Calculated properties

ferroelectric orthorhombic ZrO₂; DFT-r2SCAN; ΔH_f -3.79 eV atom⁻¹ [experiment: ZrO2 (monoclinic, P21/c): formation enthalpy = -258.5 kcal/mol (298 K)]
Na2O (Pn-3m); WC; directionally averaged hole effective mass (harmonic mean) 0.851 m₀
orthorhombic MgCo₅F₁₂ (Cmmm); PBE+U; lattice parameter a 6.706 angstrom; b 6.710 angstrom; c lattice constant 9.544 angstrom
HgZn2Te3 (P63mc); DFT-PBEsol; VRH shear modulus G 19.14 GPa; Hill Young's modulus E_H 50.48 GPa; elastic stiffness coefficient c11 71.67 GPa; elastic stiffness coefficient c12 34.97 GPa; elastic stiffness coefficient c13 28.08 GPa
monoclinic Nb₂Se₃ (P2₁/m), under biaxial strain of -0.5% in the (001) plane; GFN1-xTB (tight binding); volume per atom 18.1 A^3/atom [experiment: unstrained Nb2Se3 (P21/m): volume = 20.02 Å³/atom (diffraction)]
rhombohedral MnCo₃PbGa₃ (R3); MACE-MPA-0 (machine-learned potential) (remark: doubtful: it relaxed to a cell whose proportions differ from the given one's by over 8%); volume per atom 14.6 A^3/atom
monoclinic Ta₃S₄ (C2/m), -2% uniaxial deformation along [100]; DFT-PBE; lattice parameter a 13.31 angstrom; b 3.259 angstrom; c lattice constant 6.111 angstrom; crystallographic density D_x 9.168 g/cm3; average distance from each atom to its closest neighbor 2.477 angstrom; d_min(Ta–first shell) 2.457 angstrom
SrZrFe4 (F-43m), at 16 GPa; revPBE; D(E_F) 0.842 states/eV per atom; degree of spin polarisation around E_F 0.09 %; highest spin moment of any atom 1.690 μ_B
cubic KBaPbNbO₆ (F4̄3m); DFT-PBEsol; B_0 145 GPa
hexagonal K₃Cl₂I (P6̄m2), at a pressure of 4 GPa; DFT-PBE; directionally averaged hole effective mass (harmonic mean) 0.813 m₀
trigonal HgZn₃S₂Se₂ (P3m1); DFT-PBE; directionally averaged hole effective mass (harmonic mean) 0.237 m₀
SnGeSb4Te8, sheet, +4% biaxial strain in its plane; MACE-MPA-0 (machine-learned potential); energy difference ΔE with respect to the unstrained lattice 18.09 meV per atom; average in-plane stress (tensile positive) 2.876 N/m
SrCaRu2O6 (Imm2), +0.75% uniaxial strain along [100]; DFT-r2SCAN; lattice parameter a 5.538 angstrom; b 7.733 angstrom; c lattice constant 5.555 angstrom; crystallographic density D_x 5.944 g/cm3; average distance from each atom to its closest neighbor 2.065 angstrom; d_min(Ru–first shell) 1.973 angstrom
trigonal TaWMo₃As₅ (P3m1); DFT (LDA); density of electronic states g(E) within roughly 0.2 eV on either side of the Fermi level 0.450 states/eV per atom
W2CuAl5 (P4/mmm); DFT-r2SCAN; volume per atom 14.5 A^3/atom
cubic In₄AsN₃ (P4̄3m), +1.5% uniaxial deformation along [111]; SCAN; volume per atom 18.4 A^3/atom
trigonal Mg₃Zn₂CdS₃Se₃ (P31m), +2.4% uniaxial deformation along [0001]; r²SCAN+D4; theoretical band-gap energy 2.30 eV
rhombohedral Ni₆HgSn (R3̄m); SevenNet-l3i5 (machine-learned potential); elastic stiffness coefficient c11 226.1 GPa; elastic stiffness coefficient c12 126.6 GPa; elastic stiffness coefficient c13 94.57 GPa; elastic stiffness coefficient c33 235.8 GPa; elastic stiffness coefficient c44 20.33 GPa
MgLaHg2 (Fm-3m); DFT-PBEsol; theoretical band-gap energy 0.00 eV
trigonal Mg₃PSb (P3m1); DFT-PBEsol; volume per atom 22.5 A^3/atom
4H-ZnS (P63mc), started as P63mc (form 2); MACE-MPA-0 (machine-learned potential); E − E(P63mc, form 1) 1.83 meV per atom
cubic Pb₂ZrTiO₆ (Fm3̄m); GW (G0W0 from PBEsol); theoretical lowest direct bandgap 2.761 eV
tetragonal Cd₂SnGeAs₄ (I4̄); WC; ΔH_f -0.06 eV atom⁻¹
trigonal SrZn₂N₂ (P3̄m1); DFT-PBEsol (remark: without LO-TO splitting); highest Γ-point phonon frequency 455 cm-1